First-principles data

At the rev-vdW-DF2 level, Al1 Hf2 Ta1 in P4/mmm (remark: without LO-TO splitting) shows a highest zone-center phonon frequency of 287 cm⁻¹.
According to DFT (r2SCAN), Al1 Mo1 Nb2 W2 in C2/m has a volume of 16.3 Å³ per atom.
According to hybrid DFT (HSE06), Cd2 Pb1 Se4 Zn1 in Pm has a calculated smallest direct gap of 1.998 eV.
At the HSE12 level, Na2 Rb1 S6 Sc3 in Cm shows a lowest optical phonon at the zone centre (negative if imaginary) of 88.79 cm⁻¹.
At the r²SCAN+D3(BJ) level, I1 S1 Sc1 in R-3m (same cell size and shape as YSI) shows a mean distance to the nearest neighbour of 2.771 Å and a mean distance from the Sc site to its 4 nearest neighbours of 2.618 Å.
At the PET-MAD-S 1.6 (machine-learned potential) level, Li2PbBr4 in C2/m (remark: without LO-TO splitting) shows a highest zone-center phonon frequency of 342 cm⁻¹.
At the GFN1-xTB (tight binding) level, white tin (Sn) (under biaxial strain of -1% in the (110) plane) shows a volume of 22.0 Å³ per atom. In the lab, unstrained Sn (I41/amd) shows a volume of 27.05 Å³/atom (diffraction).
According to SCAN, PdCu in P-6m2 has a volume of 13.3 Å³ per atom. In experiments on PdCu (Pm-3m), the volume is 13.34 Å³/atom (diffraction).
According to DFT (PBEsol), chalcopyrite MgSiN2 in I-42d has a lowest optical phonon at the zone centre (negative if imaginary) of 292.0 cm⁻¹, a mean lattice thermal conductivity at 300 K of 57.06 W/(m K), a lattice thermal conductivity across the c axis at 300 K of 59.32 W/(m K), a lattice thermal conductivity along the c axis at 300 K of 52.55 W/(m K) and a mean lattice thermal conductivity at 300 K with a single isotope of each element of 60.52 W/(m K). In experiments on MgSiN2 (Pna21), the thermal conductivity is 23 W/(m K) (polycrystal, 300 K) and the thermal conductivity is 23 W/(m K) (ceramic, 300 K).
According to DFT (r2SCAN), CaHfO3 in R-3c has an energy relative to the Imma structure of 6.27 meV/atom.
At the DFT (PBEsol) level, ordered Cd0.8Mg0.2S0.8Se0.2 in R3m shows a volume of 24.9 Å³ per atom.
At the DFT (PBEsol) level, InGa3P2Sb2 in R3m (+3% shear strain between [11-20] and [1-100]) shows a lowest optical phonon at the zone centre (negative if imaginary) of 27.61 cm⁻¹.
At the DFT (LDA) level, alpha-LiMgN in F-43m shows a calculated smallest direct gap of 2.783 eV. When LiMgN (alloy, Fm-3m) is measured, the band gap is 3.3 eV.
At the hybrid DFT (HSE06) level, Al1 In6 Sb7 in R3m shows a calculated smallest direct gap of 0.516 eV.
At the PBEsol+DMFT level, ordered Ti0.25Zr0.75S1.25Se0.75 in P3m1 shows a calculated band gap of 0.24 eV.
At the hybrid DFT (HSE06) level, Ca1 Rh3 Sr1 Zn1 in R3m shows a calculated band gap of 0.00 eV.